First-principles data

compound; space group; case; method; remark; result; experiment
CaAl2C2; P-3m1; -; DFT (PBEsol); -; "lowest optical phonon at the zone centre (negative if imaginary) 200.8 cm⁻¹; mean lattice thermal conductivity at 300 K 27.05 W/(m K); lattice thermal conductivity across the c axis at 300 K 31.56 W/(m K); lattice thermal conductivity along the c axis at 300 K 18.05 W/(m K); mean lattice thermal conductivity at 300 K with a single isotope of each element 27.79 W/(m K)"; -
Cd3Hg2SSe4; R3m; -; HISS; -; mean electron effective mass 0.09 m_e; -
EuC2 (europium dicarbide); I4/mmm, No. 139; -; HSE06 hybrid DFT; -; volume 18 Å³/atom; EuC2 (C2/c): volume 18.70 Å³/atom (298 K, diffraction)
NbMo2Al9; Fmmm; -; SCAN; -; formation energy -0.4 eV/atom; -
MgCN2 (magnesium cyanamide); R-3m, No. 166; -; DFT-LDA; -; computed smallest direct gap 4.387 eV; -
SnMo4S3Se7; P3m1, No. 156; -; r2SCAN+rVV10; -; computed band gap 0.0 eV; -
Mg3ZnO4; Pmmm; -1% uniaxial strain along [010]; TASK; -; computed smallest direct gap 5.596 eV; -
SnBi4Se7; P-3m1, No. 164; -; rVV10; -; volume 30 Å³/atom; -
ordered In0.5Ga0.25Al0.25P; Pm, No. 6; -2% uniaxial strain along [010]; DFT (PBEsol); without LO-TO splitting; highest zone-center phonon frequency 420 cm-1; -
Au3Ni; P6_3/mmc, No. 194; -; HSE06 hybrid DFT; -; formation energy 0.1 eV/atom; -
FeIn3; P4_2/mnm, No. 136; -; HISS; doubtful: a missing or small moment may come from starting with too little spin, or none; volume 20 Å³/atom; -
Cu2ZnCl4; P-42m, No. 111; -; GFN1-xTB (tight binding); -; volume 23 Å³/atom; -
In2GaAl2Sb5; I-4m2; -; r2SCAN meta-GGA; without LO-TO splitting; highest zone-center phonon frequency 326 cm-1; -
β-tin; -; -; PET-OMat-S (machine-learned potential); -; volume 28 Å³/atom; volume 27.05 Å³/atom (diffraction)
FrCs5H2F4; C2/m, No. 12; -; r2SCAN meta-GGA; -; "mean electronic relative permittivity 2.493; long-wavelength refractive index (mean over directions) 1.579"; -
NaH2N; P-42_1m, No. 113; -1.5% biaxial strain in the (001) plane; PET-OMat-S+D3(BJ) (machine-learned potential); -; volume 9 Å³/atom; unstrained NaH2N (Fddd): volume 11.79 Å³/atom (diffraction)
Zr3MoW2Si3; Amm2; -; PET-OMat-S (machine-learned potential); -; bulk modulus 178 GPa; -
MgPt6Pd; Fm-3m, No. 225; -; DFT (PBEsol); -; "shear modulus (Hill average) 79.51 GPa; Young's modulus (Hill average) 215.0 GPa; elastic constant C11 315.3 GPa; elastic constant C12 205.6 GPa; elastic constant C44 102.0 GPa; Poisson's ratio (Hill average) 0.352"; -
KCaScF6; P-6, No. 174; -; r2SCAN meta-GGA; -; static dielectric constant 12; -
TaNb2C3; P-62c; -; r2SCAN meta-GGA; -; "density of states within about 0.4 eV of the Fermi level 0.552 states/eV per atom; highest zone-centre vibration of the computed cell 799.1 cm⁻¹"; -
Ti3Sn; Pm-3n, No. 223; -; OFR2; -; computed band gap 0.0 eV; -
hexagonal boron nitride; -; -; rev-vdW-DF2; -; volume 9 Å³/atom; volume 9.04 Å³/atom (diffraction)
TaNi2Al; Fm-3m; -; vdW-DF3-opt1; -; "density of states within about 0.2 eV of the Fermi level 0.579 states/eV per atom; mean Fermi velocity 3.563 10⁵ m/s"; -
Ti5Ta; P-62m, No. 189; -; HSE06 hybrid DFT; -; formation energy 0.1 eV/atom; -
ordered ZnS0.6Se0.4; R3m, No. 160; -; GW (G0W0 from PBEsol); -; computed smallest direct gap 2.547 eV; -
Nb2W2TiC5; P3m1, No. 156; -; HSE06 hybrid DFT; -; computed band gap 0.0 eV; -
BeHg2Te3; Cmc2_1, No. 36; -; DFT (PBEsol); -; mean electron effective mass 0.05 m_e; -
Mn2CoSn3; Cmmm, No. 65; -; DFT (PBEsol); -; "density of states within about 0.2 eV of the Fermi level 0.704 states/eV per atom; spin polarisation near the Fermi level -51.97 %; shear modulus (Hill average) 61.19 GPa; Young's modulus (Hill average) 157.6 GPa; largest spin moment on one atom 2.246 μB; Poisson's ratio (Hill average) 0.288"; -
GaSbAs2; R-3m, No. 166; -; SOGGA; -; formation energy 0.0 eV/atom; -
Sr2NiCuSb2; P-6m2; -; DFT (PBEsol); -; bulk modulus 59 GPa; -
1T-tantalum(IV) sulfide; -; -; HSE06+D3(BJ); -; lowest optical phonon at the zone centre (negative if imaginary) 241.6 cm⁻¹; -
CuSn4; Ccce, No. 68; -; HISS; -; computed band gap 0.0 eV; -